{"formula": "Sn₂CoNiSr", "sg": "No. 129", "case": "+1% biaxial strain in the (001) plane", "xc": "DFT-PBEsol", "cell volume per atom [Å³/atom]": 20}
{"formula": "GaSc₃In₂N₆", "sg": "No. 6", "xc": "DFT (LDA)", "remark": "doubtful: it includes the strain energy of another functional's geometry", "formation energy [eV/atom]": -1.2}
{"formula": "high tridymite (SiO₂)", "case": "+0.75% shear strain between [11-20] and [0001]", "xc": "DFT (r2SCAN)", "calculated direct gap Eg,dir [eV]": 6.048, "experimental value": "unstrained SiO2 (P42/mnm): optical gap = 8.75 eV (single crystal, 290 K, optical absorption threshold)"}
{"formula": "VNi", "sg": "P4/mmm", "xc": "DFT-PBEsol", "average DOS within approximately ±0.2 eV of the Fermi level [states/eV per atom]": 0.923, "mean carrier speed at the Fermi energy [10⁵ m/s]": 3.683}
{"formula": "AgPt₄Sr₂P₃", "sg": "No. 115", "xc": "DFT-PBEsol", "calculated VBM–CBM gap [eV]": 0.0}
{"formula": "Ti₅C₂N₃", "sg": "No. 71", "case": "-1.5% biaxial strain in the (001) plane", "xc": "DFT (r2SCAN)", "maximum first-shell Ti–neighbour separation r_max [Å]": 2.158, "εzz (z normal to the (001) plane) [%]": 0.826}
{"formula": "NbZn2", "sg": "I4/mmm", "xc": "WC", "average DOS within approximately ±0.2 eV of the Fermi level [states/eV per atom]": 0.301, "mean carrier speed at the Fermi energy [10⁵ m/s]": 6.728}
{"formula": "BiAu₃Na₂RbAs", "sg": "No. 160", "xc": "SevenNet-0 (machine-learned potential)", "remark": "doubtful: it relaxed to a cell whose proportions differ from the given one's by over 8%", "cell volume per atom [Å³/atom]": 28}
{"formula": "GaPtMo", "sg": "No. 65", "xc": "hybrid DFT (HSE06)", "remark": "doubtful: it relaxed to a cell whose proportions differ from the given one's by over 8%", "average DOS within approximately ±0.2 eV of the Fermi level [states/eV per atom]": 0.257}
{"formula": "In₈NAs₇", "sg": "No. 146", "case": "+4.5% shear strain between [1-100] and [0001]", "xc": "PET-MAD-S 1.6 (machine-learned potential)", "total energy per atom referenced to zero strain [meV atom⁻¹]": 4.308, "tangential stress [GPa]": 1.267}
{"formula": "MnCrV₂", "sg": "No. 123", "xc": "RPA@r2SCAN", "formation energy [eV/atom]": -0.2}
{"formula": "TiZr₂Ge", "sg": "No. 63", "xc": "DFT (r2SCAN)", "cell volume per atom [Å³/atom]": 19}